| Formula | Symmetry | System | Theory | Remark | Result | expt. |
|---|---|---|---|---|---|---|
| YAlAs2 | P3m1 | - | MACE-MPA-0 (machine-learned potential) | without LO-TO splitting | top zone-centre optical mode 317 1/cm | - |
| Al6As5Sb | Pmm2 | - | r2SCAN | - | hole conductivity effective mass (directional harmonic mean) 0.340 mₑ | - |
| Mn2SnS4 | Cmmm | +0.75% [010]/[100] shear strain | PBEsol | - | magnetic moment 0.00 μ_B/atom | - |
| Be2CdZnSe4 | R3m | - | PET-MAD-S 1.6 (machine-learned potential) | without LO-TO splitting | top zone-centre optical mode 554 1/cm | - |
| B5P2As2Sb | Imm2 | - | r2SCAN | - | calculated density 4.716 g cm⁻³; average nearest-neighbour interatomic distance 2.013 Å; cell length a 3.378 Å; b-axis lattice constant 16.95 Å; lattice parameter c 4.768 Å; mean B-site bond distance (CN = 4) 2.073 Å | - |
| ScMnNi2 | P4/mmm | - | PBEsol | doubtful: it relaxed to a cell whose proportions differ from the given one's by over 8% | computed VBM–CBM gap 0.00 eV | - |
| Zr3TaSi4 | Pm | - | AM05 | - | density of states within about 0.2 eV of the Fermi energy 0.406 states/eV per atom | - |
| ScCdNi4 | F-43m | +2% strain applied along the [001] axis | MACE-MPA-0 (machine-learned potential) | - | V/N 13.7 Å³/atom | - |
| TiRh7 | Fm-3m | - | r2SCAN | - | density of states within about 0.2 eV of the Fermi energy 0.838 states/eV per atom | - |
| CdFeSn | P4/nmm | - | optB86b-vdW | - | magnetic moment 0.00 μ_B/atom | - |
| ordered Sc0.25Al0.75N | Amm2 | - | HSE06 | doubtful: the cell and its end members may not have kept one structure | mixing enthalpy with respect to P42/mnm AlN and P42/mnm ScN 73.42 meV atom⁻¹ | - |
| B2PSb | R3m | (0001)-plane biaxial strain: +4.5% | PET-OMat-S (machine-learned potential) | - | direction-averaged lattice contribution to the thermal conductivity at 300 K 58.26 W m-1 K-1; lattice thermal conductivity perpendicular to the c axis at 300 K 53.67 W m-1 K-1; c-axis lattice thermal conductivity at 300 K 67.44 W m-1 K-1; Tr(κ_L)/3 at 300 K with zero isotopic mass variance 61.72 W m-1 K-1 | - |
| Zr2MoS6 | C2/m | - | LDA+SOC | - | computed VBM–CBM gap 0.00 eV | - |
| WNbRuNi | Pmmm | - | WC | - | computed VBM–CBM gap 0.00 eV | - |
| Mg2Cu2AsP | Imma | - | MACE-MPA-0 (machine-learned potential) | - | V/N 16.0 Å³/atom | - |
| ordered Mo0.375W0.625 | Pmm2 | lattice fixed to that of Nb3W5 | r2SCAN | - | average nearest-neighbour interatomic distance 2.635 Å; mean Mo-site bond distance (CN = 14) 2.981 Å | - |
| HfV2C2 | R-3m | - | AM05 | - | density of states within about 0.2 eV of the Fermi energy 0.439 states/eV per atom | - |
| GaAlB2P4 | Amm2 | - | r2SCAN | - | hole conductivity effective mass (directional harmonic mean) 0.271 mₑ | - |
| Ti3NbC2N2 | Cmmm | - | PBEsol | without LO-TO splitting | top zone-centre optical mode 725 1/cm | - |
| TiPtNiZn | F222 | - | WC | doubtful: the average over energy may be far from the value at the Fermi level itself, and can even change the other way | density of states within about 0.4 eV of the Fermi energy 0.687 states/eV per atom | - |
| Hf3RhCu2 | P4/mmm | - | WC | - | density of states within about 0.2 eV of the Fermi energy 1.087 states/eV per atom | - |
| BeZn5SSe5 | Pm | P = 0.5 GPa | PBEsol | - | lowest Γ-point phonon frequency excluding acoustic modes (imaginary reported as negative) 48.94 1/cm; direction-averaged optical dielectric constant 6.952; directionally averaged long-wavelength refractive index 2.637 | - |
| Sn3SSe5 | P3m1 | - | TM | - | electron band mass 0.34 mₑ | - |
| RbNaS | P4/nmm | -0.5% strain applied along the [001] axis | LDA | - | V/N 25.8 Å³/atom | unstrained RbNaS (P4/nmm): volume = 27.78 Å³/atom (diffraction) |